* ordered Sn0.25Ge0.5Si0.25O2 (Imm2, orthorhombic): HSE06+D3(BJ) theoretical smallest direct gap 3.643 eV
* Sn3PtSe8 (P-3m1, trigonal), -1% isotropic strain within the (0001) plane: rev-vdW-DF2 lattice constant a 3.809 Å, lattice constant c 23.42 Å, density 6.676 g/cm³, mean distance to the nearest neighbour 2.685 Å, shortest distance from Se to its first shell of neighbours 2.542 Å, longest distance from Se to its first shell of neighbours 2.738 Å
* Sn2Si4C3Ge3 (Cm, monoclinic), -1.2% isotropic strain within the (010) plane: GGA-PBEsol density of states within about 0.4 eV of the Fermi level 0.132 states/eV per atom, energy relative to the unstrained cell 3.588 meV/atom, mean in-plane stress, positive in tension -2.929 GPa
* CoSe (cobalt(II) selenide) (P6_3/mmc, hexagonal), at 2 GPa: GGA-PBE density of states within about 0.2 eV of the Fermi level 0.976 states/eV per atom, mean Fermi velocity 3.097 10⁵ m/s
* Pb3SnS4 (P4/mmm, tetragonal), +0.8% isotropic strain within the (110) plane: LAK energy relative to the unstrained cell 1.424 meV/atom, mean in-plane stress, positive in tension 1.016 GPa
* CoNiGeSi (P2_1, monoclinic), -1.5% biaxial strain parallel to (010), zero out-of-plane strain: GGA-PBE density of states within about 0.2 eV of the Fermi level 0.453 states/eV per atom, energy relative to the unstrained cell 6.648 meV/atom, mean in-plane stress, positive in tension -6.246 GPa
* Sb3As (R-3m, rhombohedral): GGA-PBE lattice constant a 8.512 Å, lattice constant c 11.39 Å, density 6.139 g/cm³, mean distance to the nearest neighbour 2.765 Å, shortest distance from As to its first shell of neighbours 2.765 Å, longest distance from As to its first shell of neighbours 2.765 Å
* PbSc2B2O7 (R32, rhombohedral), uniaxial strain ε = +1% along [0001]: r²SCAN theoretical band gap 4.58 eV
* ZrNiSi4 (R-3m, rhombohedral): PET-OMat-S (machine-learned potential) formation energy -0.40 eV/atom
* ZnS (zinc sulphide) (P6_3mc, hexagonal), initially P63mc, polymorph 1: LDA theoretical smallest direct gap 1.942 eV; vs expt.: ZnS (β, F-43m): band gap 3.66 eV
* HfSi2O6 (C2, monoclinic), +1.6% biaxial strain parallel to (001), zero out-of-plane strain: GGA-PBE theoretical smallest direct gap 5.208 eV
* Cs2VPbCl6 (Fm-3m, cubic), constrained to the Cs2VPbBr6 lattice: GGA-PBEsol shear modulus (Hill average) 6.76 GPa, Young's modulus (Hill average) 17.55 GPa, elastic constant C11 30.79 GPa, elastic constant C12 6.25 GPa, elastic constant C44 4.44 GPa, largest spin moment on one atom 2.600 μB
* CuAu-ordered Ga0.5Al0.5As, +2% isotropic strain within the (001) plane: LDA (remark: without LO-TO splitting) highest zone-center phonon frequency 364 cm-1
* ZnSnO2 (Pmm2): LDA theoretical band gap 1.30 eV
* cubic perovskite cesium magnesium fluoride: PET-OMat-S (machine-learned potential) shear modulus (Hill average) 36.65 GPa, Young's modulus (Hill average) 92.25 GPa, elastic constant C11 95.32 GPa, elastic constant C12 47.82 GPa, elastic constant C44 49.03 GPa, Poisson's ratio (Hill average) 0.258
* ε-Au3In: GGA-PBEsol volume 17.9 Å³/atom; vs expt.: volume 17.98 Å³/atom (diffraction)